First-principles data

When Zr3GeO8 (I-42m, no. 121) is calculated with DFT-PBE, the unit-cell parameter a is 5.049 Å and the c-axis lattice parameter is 10.58 Å. As measured, Zr3GeO8 (I-42m) has a = 5.005, c = 10.55 Å (neutron diffraction). When the ordered AlAs0.5Sb0.5(11-20) surface (R3m, no. 160) (thickness t = 4.2 Å) is calculated with DFT-PBE, the electron affinity (EA) is 3.68 eV. When the B11 ZrAg(110) surface (thickness t = 7.3 Å) is calculated with rev-vdW-DF2, the WF is 4.29 eV. When a neutral phosphorus-on-indium antisite in cubic InP (F-43m, no. 216) (supercell size: 32 atoms, chemical potential limit: P-rich) is calculated with DFT (LDA), the defect formation enthalpy ΔHf is 1.87 eV. We ran HSE06@PBE on the LaLuO3(11-20) surface (P3m1, no. 156) (thickness t = 3.8 Å) and found that its ionisation energy is 5.81 eV. When In6As5Sb (Pm, no. 6) is calculated with DFT-r2SCAN, the unit-cell parameter a is 7.586 Å, the b lattice parameter is 4.371 Å and the c-axis lattice parameter is 10.71 Å. When the (100) surface of Al2GaAs3 (I-4m2) (8.0 Å film) is calculated with TPSS, the calculated Eg is 1.13 eV. We ran PBE+D3(BJ) on LaYO2I2 (Imma, no. 74) and found that its density ρ is 5.766 g/cm^3, its mean nearest-neighbour (NN) spacing is 2.643 Å, its unit-cell parameter a is 5.693 Å, its b lattice parameter is 5.708 Å, its c-axis lattice parameter is 18.21 Å and its average distance from La to its 4 nearest neighbors is 2.391 Å. When the NbRuCoAl(110) surface (P4mm, no. 99) (thickness t = 8.7 Å) is calculated with DFT-PBE (remark: doubtful), the DOS within ~0.2 eV of EF is 0.502 states/eV per atom. When a neutral Pt vacancy (next to 4 S and 2 Se) in Pt3S2Se4 (C2/m) (27-atom cell) is calculated with DFT (LDA), the DOS within ~0.4 eV of EF is 0.368 states/eV per atom. We ran DFT-PBEsol on ordered Ge0.25Si0.75C (P-43m, no. 215) and found that its atomic volume is 10.8 Å^3/atom. We ran optB88-vdW on lead on the indium site in ordered In0.5Ga0.5Te (R-3m, no. 166) (1 in every 7 substituted) and found that its DOS within ~0.4 eV of EF is 0.393 states/eV per atom. When ilmenite-type LiTaO3 (R-3, no. 148) is calculated with r2SCAN+D3(BJ), the average electronic part of the relative permittivity is 3.910, the directionally averaged long-wavelength refractive index is 1.977 and the signed birefringence (nε − nω) is -0.323. In experiments on LiTaO3 (R3c), the electronic permittivity is 4.497 (single crystal, in the basal plane, 300 K, polarized infrared reflectivity) and the size of the birefringence is 0.002 (at 632.8 nm). In experiments on LiTaO3 (trigonal, R3c), the refractive index is 2.176 (at 633 nm). When the ordered W0.5Mo0.5N(10-10) surface (P-3m1, no. 164) (thickness t = 9.8 Å) is calculated with DFT-PBEsol, the surface formation energy is 2.25 J m-2. When a sheet of α-SnSe (Pnma) (3 layers) is calculated with HSE06@PBE, the electron affinity (EA) is 3.44 eV. As measured, SnSe (orthorhombic (GeS-type, Pnma)) has an electron affinity of 4.03 eV ((100) face, photoemission plus optical absorption). We ran r2SCAN+rVV10 on orthorhombic MoB and found that its calculated Eg is 0.00 eV. Experiment gives it a band gap of 0 eV (β, metallic, no gap). When a neutral S-on-W antisite (site 2 of 2) in VW2NbS8 (P3m1) (36-atom cell) is calculated with PBE+D3(BJ), the mean outward NN displacement Δr around the defect is 0.058 Å and the maximum atomic displacement in the host lattice is 0.103 Å. We ran DFT-r2SCAN on BaSrTiSnO6 (F-43m) and found that its formation energy is -2.94 eV per atom. We ran rigid-ion Morse (force field) on the ilmenite-type MgGeO3(0001) surface (thickness t = 18.6 Å) and found that its surface formation energy is 1.22 J m-2. When a two-dimensional (2D) nanosheet of MoPBr (R3m, no. 160) (1L) is calculated with PBE+D3(BJ), the formation energy is -0.13 eV per atom. We ran HSE06@PBE on the Mg2ZnS3(11-20) surface (P-3m1, no. 164) (thickness t = 5.4 Å) (remark: doubtful: the step to a band edge, which was taken from another method's bands, may not hold here) and found that its electron affinity (EA) is 4.02 eV. We ran PET-MAD-S 1.6+D3(BJ) (machine-learned potential) on Br substituting for S (site 4 of 7) in Sn4S7Se (P1) (1 in 14) and found that its substitutional energy is -0.31 eV. We ran r2SCAN+D3(BJ) on the ordered In0.5Ga0.5P(11-20) surface (P3m1, no. 156) (thickness t = 8.0 Å) and found that its surface formation energy is 0.78 J m-2. We ran PET-MAD-S 1.6 (machine-learned potential) on Ga3AsSb2 (P3m1) and found that its atomic volume is 26.9 Å^3/atom.